First-principles data

RhSe2 in P-3m1, no. 164 / DFT-r2SCAN / average volume per atom 19.8 A^3/atom [expt.: RhSe2 (Pa-3): volume 17.84 Å³/atom (diffraction)]